Task: estimate the DFT-PBEsol result for Lu$_{2}$YF$_{9}$ (space group P$\bar{3}$m1) (under uniaxial strain of +1% in the [11$\bar{2}$0] direction).
Answer: density 6.021 g/cm³ and mean transverse strain ε$_{trans}$ -0.217 %

Task: estimate the revPBE result for an isolated sheet of Ti$_{2}$S$_{3}$Se (uniaxially strained by +1% along a shortest lattice vector).
Answer: calculated energy band gap 0.45 eV

Q: What does SCAN give for an isolated sheet of tungsten(IV) sulfide (WS$_{2}$)?
A: The min. optical phonon freq. at Γ (imag. as negative) is 303.1 1/cm.

Task: estimate the GW (G0W0 from LDA) result for zirconium titanate (ZrTiO$_{4}$) (space group Cmmm).
Answer: calculated energy band gap 3.70 eV
As measured, ZrTiO4 (alloy, Pbcn) has a band gap of 3.65 eV (diffuse reflectance at room temperature).

Task: estimate the DFT-PBEsol result for Ga$_{6}$N$_{5}$P (space group Cm) (biaxially strained by +1.5% in the (001) plane).
Answer: a 12.37 Å, b 3.340 Å, c-axis length 7.763 Å, density 5.593 g/cm³, average nearest-neighbor distance 1.992 Å and smallest first-neighbour distance of nitrogen 1.950 Å

Q: What does DFT-r2SCAN give for rutile hafnium(IV) oxide (biaxially strained by +3% in the (001) plane)?
A: The calculated minimum direct band gap is 4.249 eV.
Experimentally, unstrained HfO2 (monoclinic, P21/c) has a smallest direct gap of 5.61 eV (powder, 300 K, diffuse reflectance).

Q: What does PBE+D3(BJ) give for Pt$_{2}$VSe$_{4}$Te$_{2}$ (space group P$\bar{3}$m1) (+2% (0001) biaxial strain, out-of-plane dimension fixed)?
A: The total magnetic moment per atom is 0.16 Bohr magnetons per atom.

Q: What does HSEsol give for Mo$_{3}$PtTe$_{8}$ (space group Pmm2)?
A: The calculated energy band gap is 0.00 eV.

Q: What does DFT-PBE give for In$_{3}$Pd$_{5}$ (space group Pbam) (biaxially strained by -1% in the (010) plane)?
A: The d$_{max}$ from Pd to its first coordination shell is 3.448 Å and the out-of-plane strain ε$_{⊥}$ for the (010) orientation is 1.009 %.

Task: estimate the DFT-PBE result for TaBiBa$_{2}$O$_{6}$ (space group Pmm2) (biaxially strained by +4.5% in the (001) plane).
Answer: d$_{max}$ from Bi to its first coordination shell 2.502 Å and out-of-plane strain ε$_{⊥}$ for the (001) orientation -8.331 %

Task: estimate the DFT-PBEsol result for Ca$_{5}$Cl$_{2}$Br$_{8}$ (space group P4/n).
Answer: formation enthalpy -2.23 eV/atom

Q: What does DFT-PBEsol give for NbTiN$_{2}$ (space group Pmm2)?
A: The density of states N(E) averaged over approximately E$_{F}$ ± 0.2 eV is 0.601 states/eV per atom, the mean magnitude of the group velocity on the Fermi surface is 2.888 10⁵ m/s, the VRH shear modulus G is 186.9 GPa, the VRH-averaged elastic modulus E is 464.6 GPa, the ν$_{VRH}$ is 0.243 and the longitudinal sound velocity v$_{l}$ (polycrystalline) is 8.902 km/s.

Task: estimate the DFT-PBEsol result for MgAgAs-type SnAuSc.
Answer: atomic volume 22.2 A^3/atom
Experiment gives SnAuSc (F-43m) a volume of 22.04 Å³/atom (diffraction).

Q: What does DFT-PBEsol give for MgSnZn2O4 (space group P-42m) (remark: doubtful: it includes the strain energy of another functional's geometry)?
A: The formation enthalpy is -1.59 eV/atom.

Q: What does PBE+D3(BJ) give for GaS (space group P63mc) (+2.25% shear strain between [1-100] and [11-20])?
A: The min. optical phonon freq. at Γ (imag. as negative) is 15.21 1/cm, the average ε$_{∞}$ is 6.540 and the directionally averaged long-wavelength refractive index is 2.557.
In the lab, unstrained GaS (P63/mmc) shows a refractive index of 2.715 (at 633 nm). In the lab, unstrained GaS (hexagonal, P63/mmc) shows an electronic permittivity of 5.3 (along c).

Q: What does PET-OMat-S (machine-learned potential) give for NiIn$_{2}$F$_{4}$ (space group I4/mmm) (remark: not the ground state; without LO-TO splitting)?
A: The maximum zone-center phonon frequency (no LO-TO splitting) is 416 1/cm.

Q: What does DFT-PBE give for lithium metagermanate (Li$_{2}$GeO$_{3}$) (space group Cmc2$_{1}$) (biaxially strained by +0.5% in the (010) plane)?
A: The a is 9.740 Å, the b is 5.508 Å, the c-axis length is 4.956 Å, the density is 3.360 g/cm³, the average nearest-neighbor distance is 1.828 Å and the smallest first-neighbour distance of oxygen is 1.738 Å.
In experiments on Li2GeO3 (Cmc21), a = 9.634, b = 5.481, c = 4.843 Å (diffraction, on the paper's own axes). In experiments on unstrained Li2GeO3 (Cmc21), the density is 3.53 g/cm³ (294 K).

Q: What does DFT-PBE give for SnGeO2S2 (space group Cmmm)?
A: The a is 6.667 Å, the b is 8.427 Å, the c-axis length is 3.405 Å, the density is 4.991 g/cm³, the average nearest-neighbor distance is 2.150 Å and the smallest first-neighbour distance of germanium is 2.032 Å.

Q: What does r2SCAN+rVV10 give for Ni$_{2}$PtCo$_{9}$ (space group P4/mmm) (remark: doubtful: it includes the strain energy of another functional's geometry)?
A: The formation enthalpy is -0.04 eV/atom.

Q: What does DFT-r2SCAN give for PdCoFe$_{2}$ (space group P2/m)?
A: The total magnetic moment per atom is 2.03 Bohr magnetons per atom.

Q: What does DFT-PBE give for tungstia (WO$_{3}$) (space group Pm$\bar{3}$m) (biaxially strained by +1% in the (001) plane)?
A: The min. optical phonon freq. at Γ (imag. as negative) is -326.6 1/cm.

Task: estimate the PET-MAD-S 1.6 (machine-learned potential) result for Ti$_{3}$NbSi$_{2}$Ge$_{2}$ (space group Pmmm).
Answer: atomic volume 15.4 A^3/atom

Task: estimate the DFT (LDA) result for TaSi$_{3}$C$_{2}$Ge$_{2}$ (space group P3m1).
Answer: atomic volume 14.3 A^3/atom

Task: estimate the DFT-PBEsol result for Mg$_{3}$Hg$_{2}$S$_{2}$Se$_{3}$ (space group R3m).
Answer: calculated energy band gap 0.21 eV